## In2Li5SbTe2S6 (P2)
r2SCAN+rVV10 results
volume: 24 Å³ per atom

## InAuHf (F-43m)
LDA results
volume: 21 Å³ per atom

## Pt3MnSe7 (P-3)
r2SCAN+rVV10 results
ΔEf: -0.5 eV/atom

## CoY3Li2C3 (P4_2/mmc)
r2SCAN results
maximum atomic magnetic moment μ_max: 1.40 Bohr magnetons
magnetization: 0.00 T
absolute value of the spin polarization at EF: 0.00 %
min(E_non-FM) − EFM: -195 meV per magnetic atom

## monoclinic lanthanum oxyorthosilicate
an estimate of Ce³⁺'s light (PBEsol ΔSCF and a learned potential's force constants) results
estimated Stokes shift for trivalent cerium: 0.11 eV
estimated spectral width of each of the two luminescence bands of trivalent cerium at room temperature: 139 meV

## GeSi11C12 (P31m)
r2SCAN results
net spin moment: 0.0 μB/atom

## Th2La3N4H (Immm)
r2SCAN results
net spin moment: 0.0 μB/atom

## Ta10Mg21N30 (P1)
r2SCAN results
net spin moment: 0.0 μB/atom

## Al4Sc6B9 (P-3m1)
r2SCAN results
ΔEf: -0.7 eV/atom

## Cr2V (I4/mmm)
r2SCAN results
ΔEf: 0.0 eV/atom

## Nb2AlLi7O10 (P-1)
r2SCAN results
EST (electron): 1.03 eV
energy of the self-trapped electron level below the conduction band edge: 2.33 eV
Nb-centered electron polaron level depth: 2.33 eV

## TiZnGa14As16 (R3m)
r2SCAN results
mass per unit volume: 5.19 g/cm³
energy above the convex hull of competing phases: 48 meV per atom
cohesion energy: 3.30 eV/atom

## CoWSi (Pnma)
r2SCAN results
ΔEf: -0.3 eV/atom

## Ca2DyNbO6 (Pc)
r2SCAN results
remark: without LO-TO splitting
ω_max(Γ): 739 cm^-1

## Pt3Th3Sb4 (I-43d)
r2SCAN results
mass per unit volume: 11.99 g/cm³
energy above the convex hull of competing phases: -219 meV per atom
cohesion energy: 5.78 eV/atom

## ordered Cs0.5Rb0.5GdO2 (Pmmn)
r2SCAN results
B0: 82 GPa

## Cu6Si (Cmcm), (001) surface, slab: large
r2SCAN results
DFT-r2SCAN adsorption energy of atomic hydrogen: 0.24 eV

## Zr2N (I4_1/amd), (001) facet
r2SCAN results
work function φ: 3.3 eV

## β-tin tungstate, (100) facet
PBEsol results
surface energy per unit area: 0.3 J/m^2

## ZnAu2Sc (Fm-3m)
r2SCAN results
mass per unit volume: 12.05 g/cm³
energy above the convex hull of competing phases: 30 meV per atom
cohesion energy: 3.73 eV/atom
electronic DOS g(EF): 0.45 per eV per atom

## SiS2 (Pn-3m)
HSE06 results
net spin moment: 0.0 μB/atom

## Ce6SiO12 (R-3)
PBEsol results
B0: 156 GPa

## GaZn5Ir9Si3 (P4mm)
r2SCAN results
volume: 13 Å³ per atom

## Au4Cu4Te (P4/nmm)
r2SCAN results
ΔEf: 0.0 eV/atom

## BiNa2KO4 (C2/m)
HSE06 results
calculated Eg: 2.5 eV

## OsZnO4 (Cmmm)
r2SCAN results
ΔEf: -1.3 eV/atom

## TlPt6Mg5 (P4/mmm)
PBEsol results
calculated Eg: 0.0 eV

## Zn3K14As6O (R-3)
HSE06 results
calculated direct band gap: 1.31 eV

## RuPtO4 (Cmmm)
r2SCAN results
ΔEf: -0.9 eV/atom

## NiGe2O6 (Pnma), (001) facet, spin polarization neglected
r2SCAN results
surface energy per unit area: 1.0 J/m^2

## CoFeTi2 (Fm-3m)
r2SCAN results
maximum atomic magnetic moment μ_max: 1.46 Bohr magnetons
magnetization: 0.21 T
absolute value of the spin polarization at EF: 56 %

## Si4O7Te (P-3)
r2SCAN results
volume: 20 Å³ per atom